Computed values

| compound | symmetry | case | functional | remark | result | measured |
|---|---|---|---|---|---|---|
| ScBa₂NbO₆ | P4/mmm | (001)-plane biaxial strain: +1.6% | TPSS | - | theoretical electronic band gap 0.65 eV | - |
| NiAuPd2In2 | P3m1 | on the lattice of NiAuCu2In2 | BLYP | - | DOS near E_F (about ±0.2 eV) 0.459 states/eV per atom | - |
| BiIn₂GaO₆ | R3 | - | WC | - | theoretical electronic band gap 1.64 eV | - |
| Nb₆CP₅ | P2/m | - | LDA (VWN) | doubtful: the average over energy may be far from the value at the Fermi level itself, and can even change the other way | DOS near E_F (about ±0.4 eV) 0.583 states/eV per atom | - |
| ordered ZrS₁.₅Se₀.₅ | P3m1 | - | DFT-LDA | - | directionally averaged hole effective mass (harmonic mean) 0.288 m0 | - |
| Na₃LiAl₄O₈ | C2 | - | MACE-MPA-0 (machine-learned potential) | - | formation energy per atom -2.74 eV per atom | - |
| YAsSe₂Te | - | 2D sheet | HSE06 hybrid DFT | - | theoretical minimum direct band gap 1.868 eV | - |
| rock-salt VC | Fm-3m | - | RPBE | - | DOS near E_F (about ±0.2 eV) 0.580 states/eV per atom; mean Fermi velocity ⟨v_F⟩ 4.573 10⁵ m/s | - |
| BiSb₃Te₆ | R3m | (010)-plane biaxial strain: +1.5% | PBE+D3(BJ) | - | theoretical electronic band gap 0.00 eV | unstrained BiSb3Te6 (alloy, R-3m): band gap = 0.17 eV (FTIR absorption edge) |
| Li₃Au | Fm-3m | - | vdW-DF2 | without LO-TO splitting | highest Γ-point phonon frequency 371 cm^-1 | - |
| FeO | Fm-3m | - | GGA-PBE | - | DOS near E_F (about ±0.2 eV) 0.633 states/eV per atom; mean Fermi velocity ⟨v_F⟩ 3.205 10⁵ m/s; spin polarization near the Fermi level -96.06 %; maximum local spin moment 3.577 μ_B | ordered moment = 4.03 μB (for Fe, for the composition Fe₀.₉₉O, at 8 K, by neutron diffraction, on a powder) |
| ScInAlN₃ | Cm | Cm chemical order, 29% hetero-pairs | r2SCAN+rVV10 | doubtful: it includes the strain energy of another functional's geometry | formation energy per atom -1.27 eV per atom | - |
| Na₃SI | Pm-3m | relaxed from the R32 structure | PBEsol+D3 | - | volume 28.6 Å^3/atom | - |
| HfRe₂ | P6₃/mmc | (0001) plane strained biaxially by +1.5%, remaining dimensions unchanged | r2SCAN meta-GGA | - | DOS near E_F (about ±0.4 eV) 0.805 states/eV per atom; E_strained − E_unstrained 14.51 meV per atom; mean in-plane stress (negative in compression) 8.796 GPa | - |
| AuCu₃Sn₄ | P2/m | pressurized to 3 GPa | SCAN | - | theoretical electronic band gap 0.00 eV | - |
| VPd₃ | Pm-3m | - | GGA-PBEsol | - | elastic tensor component C12 168.2 GPa; elastic tensor component C44 127.1 GPa; maximum local spin moment 1.284 μ_B; direction-averaged ω_p 4.152 eV; mean ρ_0 × λ over crystal directions 8.808 10⁻¹⁶ Ω m²; Poisson's ratio (Voigt–Reuss–Hill average) 0.300 | - |
| MgCo₆P₄ | P-6m2 | - | PET-OMAD-S (machine-learned potential) | - | volume 11.0 Å^3/atom | volume = 11.62 Å³/atom (diffraction) |
| MnCoNi₂B₂ | Fmm2 | - | WC | - | magnetization M 0.47 Bohr magnetons per atom | - |
| FeNbO₄ | Cmmm | spin-paired calculation | WC | - | energy relative to the ferromagnetically initialized state 211.1 meV per Fe atom | - |
| InGa₂NAs₂ | P3m1 | - | PET-OMAD-S (machine-learned potential) | without LO-TO splitting | highest Γ-point phonon frequency 552 cm^-1 | - |
| Ge2N2O | Cmc21 | - | MACE-MPA-0+D3(BJ) (machine-learned potential) | - | volume 13.8 Å^3/atom | volume = 13.68 Å³/atom (diffraction) |
| NaCl | - | in the AgCl lattice | HSE06 hybrid DFT | - | theoretical minimum direct band gap 6.956 eV | unstrained NaCl (Fm-3m): band gap = 8.6 eV (298 K) |
| AgMg2GaSe4 | Pmn21 | +3.6% biaxial strain in the (010) plane | r2SCAN meta-GGA | - | conduction-band effective mass 0.17 m0 | - |
| ordered Ti₀.₄Zr₀.₆O₂ | R-3m | pressurized to 2 GPa | GGA-PBEsol | - | unit-cell edge length a 3.524 angstrom; lattice constant c 42.20 angstrom; ρ 5.811 g/cc; ⟨d_NN⟩ 2.093 angstrom; ⟨d⟩ from the Ti site to its 8 NNs 2.096 angstrom | - |
| Ca6Sb3Br2Cl | P31m | - | PET-OMAD-S (machine-learned potential) | - | formation energy per atom -1.45 eV per atom | - |
| Nb₃W₃C₅ | Cm | +2.4% uniaxial strain parallel to [100] | GGA-PBE | - | longest W bond length in the first coordination shell 2.243 angstrom; avg. transverse strain ε_T -0.605 % | - |
| B2 RhAl | Pm-3m | - | GGA-PBE | doubtful: the average over energy may be far from the value at the Fermi level itself, and can even change the other way | DOS near E_F (about ±0.2 eV) 0.297 states/eV per atom | - |
| zinc-blende ZnO | - | - | PBE+D3(BJ) | - | theoretical minimum direct band gap 0.661 eV | band gap = 3.27 eV (zinc blende) |
| Sr₂BN₂I | R-3m | - | GLLB-SC | - | theoretical minimum direct band gap 5.561 eV | - |
| O1-NiO2 | P-3m1 | - | r2SCAN0 | - | theoretical electronic band gap 3.33 eV | - |
| SiO₂ | I4/mmm | pressurized to 9 GPa | GGA-PBEsol | doubtful | directionally averaged hole effective mass (harmonic mean) 1.755 m0 | - |
| CrTaTe₄ | P2/m | +1% uniaxial strain parallel to [010] | rev-vdW-DF2 | - | unit-cell edge length a 6.423 angstrom; b-axis lattice constant 3.768 angstrom; lattice constant c 6.602 angstrom; ρ 7.725 g/cc; ⟨d_NN⟩ 2.728 angstrom; min. Ta–1NN distance 2.770 angstrom | - |